Calculated properties

HSE run on potassium aluminum sulfate (KAl(SO4)2) [P-3] finished: computed band gap Eg = 7.94 eV
r²SCAN run on Al4NpPt15 [Cmmm] finished: volume = 15.4 Å3/atom
a learned potential, quasi-harmonic to first order, on a structure that the potential relaxed and DFT didn't run on BaNaO6Ta2 [Fm-3m] finished: direction-averaged linear CTE at 300 K (MLIP) = 5.0 ×10⁻⁶ K⁻¹, average linear CTE (300–1000 K, MLIP) = 6.0 ×10⁻⁶ K⁻¹, Grüneisen parameter γ at 300 K (MLIP) = 1.18, thermal pressure coefficient at 300 K from a machine-learning potential = 3.05 MPa/K, αa(300 K) from a machine-learned interatomic potential = 5.0 ×10⁻⁶ K⁻¹, αb (300 K, MLIP) = 5.0 ×10⁻⁶ K⁻¹
r²SCAN run on CaIrO3-type magnesium metagermanate finished: computed band gap Eg = 3.68 eV [lab value: MgGeO3 (Pbca): optical gap 5.68 eV (polycrystal, 295 K, diffuse reflectance)]
r2SCAN+D4 run on I2O3Te4Ti6 [Immm] finished: E_form = -1.66 eV atom⁻¹
r2SCAN+U+rVV10 run on VO(OH)2 [Imm2] (remark: the magnetic order is undecided) finished: maximum on-site magnetic moment = 0.73 μ_B, spontaneous magnetization = 0.00 T, FM stabilisation energy against the most favourable competing order = 0.0 meV per magnetic atom
r²SCAN run on MnN2Th [P3121] finished: energy above the convex hull of competing phases = 162 meV per atom
r²SCAN run on dibarium ferrite (Ba2Fe2O5) [P21] finished: maximum on-site magnetic moment = 3.43 μ_B, spontaneous magnetization = 0.00 T, FM stabilisation energy against the most favourable competing order = -336 meV per magnetic atom [lab value: BaFeO2.5 (monoclinic vacancy-ordered perovskite, P21/c): ordered moment 4.2 μB (for Fe, 300 K, neutron powder diffraction)]
HSEsol run on CsTlTiO3 [P21/m] finished: magnetization M = 0.00 μ_B/atom
r²SCAN run on CoAsTe [Pbca] finished: E_form = -0.22 eV atom⁻¹
r2SCAN+U+rVV10 run on Be2I6Mn [Ibam] finished: maximum on-site magnetic moment = 4.44 μ_B, spontaneous magnetization = 0.00 T, FM stabilisation energy against the most favourable competing order = -109 meV per magnetic atom
r2SCAN+U run on BaFeO3 [I4/mcm] finished: crystallographic density Dx = 6.43 g cm⁻³, energy above the convex hull of competing phases = 46 meV per atom, density of states at the Fermi energy = 0.18 per eV per atom [lab value: BaFeO3 (perovskite type): density 6.303 g/cm³ (X-ray cell volume)]
r2SCAN+rVV10 run on Br2La2P [R-3m] finished: volume = 31.4 Å3/atom
GGA-PBE run on CuMn2NaS3 [Fmmm] finished: E_form = -0.67 eV atom⁻¹
r2SCAN+rVV10 run on AgPTe4Tl2 [I-42m] finished: crystallographic density Dx = 7.19 g cm⁻³, energy above the convex hull of competing phases = 49 meV per atom, crystal binding energy relative to isolated atoms = 2.79 eV atom⁻¹
an optimally tuned hybrid (PBE-based, with a spin-orbit correction) run on AuCsTe [Pmma] finished: computed band gap indirectness (E_dir − Eg) from the optimally tuned hybrid = 0.00 eV
r²SCAN run on Ag5O6Pb2 [P-3m1] finished: E_form = -0.39 eV atom⁻¹
HSE run on Cl4Ge3Te [C2] finished: computed Eg^dir = 2.40 eV
r2SCAN+rVV10 run on AgAuS [Cc] finished: crystallographic density Dx = 9.46 g cm⁻³, energy above the convex hull of competing phases = -15 meV per atom, crystal binding energy relative to isolated atoms = 3.47 eV atom⁻¹ [lab value: AgAuS (petrovskaite): density 9.44 g/cm³ (X-ray density)]
r2SCAN+rVV10 run on Ag2Br5Pt [P-1] finished: magnetization M = 0.00 μ_B/atom
an optimally tuned hybrid (PBE-based) run on O5PbSr4 [P21/m] finished: tuned short-range Fock exchange fraction α = 27.5 %, spread of the Wannier function used for tuning = 1.33 Å²
r²SCAN run on B3Co2Re3W [Amm2] finished: magnetization M = 0.00 μ_B/atom
r²SCAN run on LiMn2S4Zn [Pc] finished: volume = 20.5 Å3/atom
GGA-PBEsol run on CuNTi3 [Cmcm] finished: volume = 12.8 Å3/atom